formula	symmetry	functional	volume per atom [A^3/atom]	experimental value
OsNi24Si7	Pm-3m	DFT (PBEsol)	10.5	-
SrLaMnAlO6	P4/nmm	r2SCAN+rVV10	10.8	-
Pd4Ni9SiTe25	P3	r2SCAN meta-GGA	23.8	-
Ga3IrRu3Si2	I4mm	r2SCAN meta-GGA	13.4	-
NaBF4	I-4	r2SCAN meta-GGA	12.2	NaBF4 (Cmcm): volume = 12.11 Å³/atom (diffraction)
In8Hg6PbTe20	I-4	r2SCAN+rVV10	35.1	-
TlBaCaY(C2O4)4·8H2O	I-4	r2SCAN+rVV10	11.2	-
InBa2SbTe2	Pnma	HSE06 hybrid DFT	38.1	-